{"formula": "Zr3Te4", "sg": "R-3m", "xc": "rev-vdW-DF2", "mean atomic volume [Å^3/atom]": 27.2}
{"formula": "VSi", "sg": "P213", "xc": "HISS", "mean atomic volume [Å^3/atom]": 12.7}
{"formula": "CaAlCl6", "sg": "Fm-3m", "xc": "PET-MAD-S 1.6 (machine-learned potential)", "mean atomic volume [Å^3/atom]": 32.0}
{"formula": "Ni4PtAl5", "sg": "P4/mmm", "xc": "DFT (PBEsol)", "mean atomic volume [Å^3/atom]": 12.3}
{"formula": "LiRuO3", "sg": "R-3", "xc": "SevenNet-l3i5 (machine-learned potential)", "mean atomic volume [Å^3/atom]": 11.0}
{"formula": "Pt4In3Ga", "sg": "I4/mmm", "xc": "PET-OMAD-S (machine-learned potential)", "mean atomic volume [Å^3/atom]": 16.8}
{"formula": "Nb3VAu2", "sg": "C2/m", "xc": "PET-OMAD-S (machine-learned potential)", "mean atomic volume [Å^3/atom]": 16.5}
{"formula": "Cd6PbS3Te4", "sg": "R3m", "xc": "r2SCAN meta-GGA", "mean atomic volume [Å^3/atom]": 32.0}
{"formula": "In6AsSb5", "sg": "Pmm2", "xc": "PET-OMAD-S (machine-learned potential)", "mean atomic volume [Å^3/atom]": 33.5}
{"formula": "Hf4RuN4", "sg": "I4/m", "xc": "MACE-MPA-0 (machine-learned potential)", "mean atomic volume [Å^3/atom]": 12.5}
{"formula": "stannous sulfide", "sg": "Imm2", "experiment": "SnS (Pnma): volume = 24.19 Å³/atom (diffraction)", "xc": "optB88-vdW", "mean atomic volume [Å^3/atom]": 25.7}
{"formula": "Mn3Si", "sg": "Fm-3m", "experiment": "volume = 11.71 Å³/atom (diffraction)", "xc": "SCAN+rVV10", "mean atomic volume [Å^3/atom]": 12.0}